First-principles data

| crystal | symmetry | system | theory | remark | result | experiment |
|---|---|---|---|---|---|---|
| CoCd2MgO4 | P3m1 | - | SevenNet-0 (machine-learned potential) | not the ground state | volume 14.5 Å³/atom | - |
| fcc Ca | Fm-3m | -3% [001] uniaxial strain, lateral dimensions fixed | MEAM (force field) | - | energy relative to the unstrained cell 2.978 meV/atom; uniaxial stress, positive in tension -0.746 GPa | - |
| half-Heusler YNiBi | F-43m | +1.5% biaxial strain in the (001) plane | GGA-PBEsol | - | density 8.870 g/cm³; mean distance to the nearest neighbour 2.789 Å; shortest distance from Y to its first shell of neighbours 2.789 Å; longest distance from Y to its first shell of neighbours 2.789 Å; strain normal to the (001) plane -0.664 % | - |
| Pb2LaTaO6 | R-3 | - | GGA-PBE | - | energy of formation -2.34 eV/atom | - |
| Zn2MgO3 | Cmc2_1 | ordered Cmc21 structure with 56% unlike-atom pairs | MACE-MPA-0 (machine-learned potential) | - | volume 12.3 Å³/atom | - |
| Al2CS | R3m | +1% [1-100] uniaxial strain, lateral dimensions fixed | GGA-PBEsol | without LO-TO splitting | top optical phonon 727 cm-1 | - |
| cubic SnSrO3 | - | +2% [111] uniaxial strain, lateral dimensions fixed | LDA | - | calculated band gap 0.53 eV | unstrained SnSrO3 (perovskite, Pnma): optical gap 4.06 eV |
| RuHfSn2O6 | P4/mmm | - | r²SCAN | - | net moment 0.20 μB/atom | - |
| Mn5Co9 | P3m1 | - | GGA-PBEsol | - | energy of formation 0.00 eV/atom | - |
| Pb2Mo | P6_222 | - | GGA-PBE | without LO-TO splitting | top optical phonon 150 cm-1 | - |
| Ti | Fm-3m | - | GGA-PBEsol | - | volume 16.7 Å³/atom | Ti (P63/mmc): volume 17.66 Å³/atom (diffraction) |
| MnPtTe2 | P-3m1 | - | LDA (VWN) | - | net moment 0.00 μB/atom | - |